First-principles data

| Compound | Space group | System | experimental value | Theory | Result |
|---|---|---|---|---|---|
| TiPt3Al5 | Imm2, no. 44 | - | - | GGA-PBEsol | volume per atom 17.3 Å³ per atom |
| Al4Zr2C5 | R-3m, no. 166 | +1.5% biaxial strain in the (10-10) plane, other dimensions held | - | r²SCAN | density of states within about 0.4 eV of the Fermi energy 0.151 states/eV per atom; E(ε) − E(0) 7.652 meV per atom; average in-plane stress (tensile positive) 6.667 GPa |
| InGa3Sb3As | R3m, no. 160 | - | - | vdW-DF2 | heat of formation -0.19 eV per atom |
| Ta2Ga | I4/mmm | - | - | HSE | calculated band gap 0.00 eV |
| SrYAuS3 | C2/m | - | - | WC | calculated band gap 0.00 eV |
| Mg3Sc2Co2 | C2/m, no. 12 | -2.4% uniaxial strain along [001] | - | GGA-PBEsol | density of states within about 0.2 eV of the Fermi energy 0.693 states/eV per atom; E(ε) − E(0) 1.509 meV per atom; uniaxial normal stress (compression negative) -1.190 GPa |
| ScSbSeTe2 | - | nanosheet | - | GGA-PBEsol | average distance from each atom to its closest neighbor 2.833 Å; thickness t measured between outermost atomic centres 6.854 Å; a 4.097 Å; average of the 6 shortest interatomic distances from the Sc site 2.833 Å |
| C10H14O4Pt | P-1, no. 2 | at 2 GPa | C10H14O4Pt (P-1) at ambient pressure: volume = 9.54 Å³/atom (200 K, diffraction) | r2SCAN+D3(BJ)-ATM+SOC | volume per atom 8.2 Å³ per atom |